* tetragonal Rb2MgGeO4 (space group I-4, #82): PBEsol computed bandgap 3.47 eV
* tetragonal Ti3Cu4 (space group I4/mmm, #139), [001] axis strained by +1%, remaining dimensions unchanged: PBEsol computed bandgap 0.00 eV
* orthorhombic HgBe3STe3 (space group Amm2, #38): M06-2X computed bandgap 4.10 eV
* trigonal MgHg7SSe7 (space group P3m1, #156): GAM computed bandgap 0.00 eV
* monoclinic VNiSi (space group C2/m, #12), in the TaNiSi lattice: r²SCAN computed bandgap 0.00 eV
* orthorhombic Ga3P2As (space group Pmm2, #25), in the In3P2As lattice: r²SCAN computed bandgap 0.00 eV
* trigonal GaAl2BAs4 (space group P3m1, #156): HSE06 computed bandgap 0.71 eV
* rhombohedral Ga4B3Sb7 (space group R3m, #160): AM05 computed bandgap 0.00 eV
* cubic Be4S3O (space group P-43m, #215), in the Be4Se3O lattice: N12-SX computed bandgap 3.81 eV
* tetragonal Ti4FeNi (space group P4/mmm, #123): HSE12 computed bandgap 0.00 eV
* V6PtGa (space group Pm-3): HISS+SOC computed bandgap 0.00 eV
* anticotunnite Li2O: GLLB-SC computed bandgap 9.57 eV; vs measured: Li2O (Fm-3m): band gap = 8.0 eV
* InAlPSb (space group R3m), on the lattice of InAlAsSb: HISS computed bandgap 0.55 eV
* triclinic CuAgCdSiSe2Te2 (space group P1, #1): PBEsol0 computed bandgap 1.92 eV
* InAl3Se4 (space group P63mc), at 3 GPa: DD-r2SCANH computed bandgap 1.81 eV
* tetragonal MgHgSi2P4 (space group I-4, #82): M05-2X computed bandgap 4.03 eV
* orthorhombic RuGa2 (space group Fddd, #70): WC+SOC (remark: doubtful: the gap is so narrow that the bands may be crossed or inverted) computed bandgap 0.12 eV; vs measured: optical gap = 0.85 eV (298 K)
* W4Ru (space group I4/mmm), on the lattice of W4Ag: HSE06 computed bandgap 0.00 eV
* monoclinic Sr6SSe3Te2 (space group C2/m, #12): DSH computed bandgap 3.28 eV
* tetragonal Rb2Ca2SbBi (space group P4mm, #99), uniaxially strained by +3% along [100]: LDA computed bandgap 1.29 eV
* trigonal SrMgCu2Ga2 (space group P-3m1, #164): PBEsol computed bandgap 0.00 eV
* Na2SiN2 (space group C2/m): HSE06 computed bandgap 1.12 eV
* monoclinic Pb4STe3 (space group C2/m, #12): HSE06 computed bandgap 1.11 eV
* rhombohedral ThCdNAs (space group R-3m, #166), uniaxially strained by -1.5% along [11-20]: revPBE0+SOC computed bandgap 1.52 eV
* rhombohedral KBe2BO3F2 (space group R32, #155), -2.25% (10-10) biaxial strain, out-of-plane dimension fixed: MN12-SX computed bandgap 7.88 eV; vs measured: unstrained KBe2BO3F2 (R32): optical gap = 9.7 eV (7 K, lowest)
* LuSbI6 (space group C2), +1% biaxial strain in the (001) plane: rVV10 computed bandgap 2.21 eV
* monoclinic Rb6H4IBr (space group C2/m, #12): PBEsol computed bandgap 3.09 eV
* tetragonal SnGe4C (space group I-4m2, #119), at 1 GPa: r²SCAN computed bandgap 0.00 eV
* perovskite KZnF3 (space group Pm-3m): optB88-vdW computed bandgap 4.15 eV
* hexagonal YCo3B2 (space group P6/mmm, #191), in the ScCo3B2 lattice: HSE12s computed bandgap 0.00 eV; vs measured: unstrained YCo3B2 (P6/mmm): band gap = 0 eV (a metal, no gap)
* monoclinic Ca2TaNbO7 (space group Cm, #8): HSE06 computed bandgap 5.90 eV
* orthorhombic ZnPbHgSnS4 (space group Pmm2, #25): r²SCAN computed bandgap 0.00 eV